Simulation summary

MACE-MPA-0 (machine-learned potential) run on CaLaCd2Si2 (Imm2) finished: enthalpy of formation = -0.40 eV atom⁻¹
PBEsol run on Au3TlTiS4 (P-43m) finished: enthalpy of formation = -0.44 eV atom⁻¹
HSE06 run on Sc6Bi4SeS (C2/m) finished: enthalpy of formation = -1.15 eV atom⁻¹
r2SCAN run on VSnS2Te2 (P3m1) (remark: doubtful: it includes the strain energy of another functional's geometry) finished: enthalpy of formation = -0.48 eV atom⁻¹
r2SCAN run on YFeO3 (R-3c) finished: enthalpy of formation = -2.68 eV atom⁻¹
HSE06 run on Ga3AlP2As2 (Fmm2) finished: enthalpy of formation = -0.53 eV atom⁻¹
PBEsol run on layered LiCoO2 finished: enthalpy of formation = -1.55 eV atom⁻¹ [observed: formation enthalpy -679.6 kJ/mol (powder, 300 K)]
rVV10 run on Hf2ZrTaSe2Te6 (P1) finished: enthalpy of formation = -0.75 eV atom⁻¹
LDA run on Na2BaSnO4 (I-42m) (remark: doubtful: it includes the strain energy of another functional's geometry) finished: enthalpy of formation = -2.18 eV atom⁻¹
optB88-vdW run on SrRh2P2 (P3221) finished: enthalpy of formation = -1.01 eV atom⁻¹
r2SCAN+rVV10 run on Ge2SSe2Te (P3m1) finished: enthalpy of formation = -0.12 eV atom⁻¹
PET-MAD-S 1.6 (machine-learned potential) run on Al2WMo (P4mm) finished: enthalpy of formation = -0.15 eV atom⁻¹
rVV10 run on In4GaSb5 (R3m) (remark: doubtful: it includes the strain energy of another functional's geometry) finished: enthalpy of formation = -0.07 eV atom⁻¹
MS-B86bl run on SrRhGa (P4/nmm) finished: enthalpy of formation = -0.62 eV atom⁻¹
PBEsol run on Sc2HfO2 (Immm) finished: enthalpy of formation = -2.29 eV atom⁻¹
r2SCAN+D3(BJ)+SOC run on ScInSe3 (P2_1/m) finished: enthalpy of formation = -1.31 eV atom⁻¹
PET-MAD-S 1.6 (machine-learned potential) run on NaInSnF6 (P312) finished: enthalpy of formation = -2.63 eV atom⁻¹
RPA@r2SCAN run on BaSrSTe (R3m) finished: enthalpy of formation = -2.24 eV atom⁻¹
PBEsol run on Cs2RbKClF3 (Pm) finished: enthalpy of formation = -2.45 eV atom⁻¹
HSE06 run on TiMoP (Pmmn) (remark: doubtful: it includes the strain energy of another functional's geometry) finished: enthalpy of formation = -0.81 eV atom⁻¹
r2SCAN+D3(BJ)-ATM run on ScOI (C2/m) finished: enthalpy of formation = -2.96 eV atom⁻¹
MACE-MPA-0 (machine-learned potential) run on MnTe2 (P6_3/mmc) (remark: not the ground state; doubtful: it includes the strain energy of another functional's geometry) finished: enthalpy of formation = -0.18 eV atom⁻¹ [observed: MnTe2 (Pa-3): formation enthalpy -125.6 kJ/mol]
PBEsol run on ScSbNi2O6 (R3) (remark: not the ground state) finished: enthalpy of formation = -1.68 eV atom⁻¹
HSE06 run on In4TeN3 (Pm-3m) (remark: doubtful: it includes the strain energy of another functional's geometry) finished: enthalpy of formation = 0.95 eV atom⁻¹